According to WC, Co(111) [Fm-3m] (slab thickness = 12.2 Å) has a workfunction of 5.2 eV. When Co (fcc, Fm-3m) is measured, the work function is 5 eV. At the DFT (PBEsol) level, CrMnTe2(11-20) [R3m] (slab thickness = 8.9 Å) shows a workfunction of 4.8 eV. According to rVV10, ordered Ta0.5Nb0.5Ru(110) [P4/mmm] (slab thickness = 4.3 Å) has a workfunction of 4.6 eV. At the rSCAN level, a neutral B-on-P antisite (site 1 of 2) in AlB2As2P [P3m1] (48-atom cell) shows a density of states within about 0.4 eV of the Fermi energy of 0.077 states/eV per atom. At the HSE06@PBE level, a 2D slab of BN [Fmm2] (layer count 4) shows a calculated direct gap E_g,dir of 5.447 eV. In experiments on BN (hexagonal (h-BN), P63/mmc), the smallest direct gap is 6.45 eV (film, doped, 300 K, photocurrent excitation spectroscopy). At the DFT (PBEsol) level, NiPtSi2(110) [P4mm] (slab thickness = 9.2 Å) shows an average distance from each atom to its closest neighbor of 2.343 Å, a film thickness (nucleus to nucleus) of 7.120 Å and a min. internuclear distance of 2.274 Å. At the r2SCAN meta-GGA level, the (110) surface of zinc-blende GaN [F-43m] (9.5 Å film) shows an E_vac − E_CBM of 4.0 eV. Measurements on GaN (wurtzite, P63mc) find an electron affinity of 4.1 eV (298 K). According to DFT (PBEsol), GeSi2(11-20) [P-3m1] (7.8 Å film with H-terminated surfaces) has an E_vac − E_VBM of 4.6 eV. At the DFT (PBE) level, Bi2SSb2Te5 [Cm] (remark: doubtful: the gap is so narrow that the bands may be crossed or inverted) shows a calculated band gap E_g of 0.1 eV. At the SevenNet-0 (machine-learned potential) level, N2ScY [P3m1] shows a ΔE_f of -1.8 eV atom⁻¹. At the PBE+D3(BJ) level, Te substituting for Se in 1T-PtSe2 [P-3m1] (1 in 18) shows a unit-cell edge length a of 3.786 Å, a c of 4.864 Å, an avg. dopant–NN distance (3 neighbors) of 2.634 Å and a volume change per atom of 1.511 %. According to MS2, a thin film exposing the (110) face of Cu (~8 Å thick, outermost Cu replaced by Au) has a density of states within about 0.2 eV of the Fermi energy of 0.326 states/eV per atom.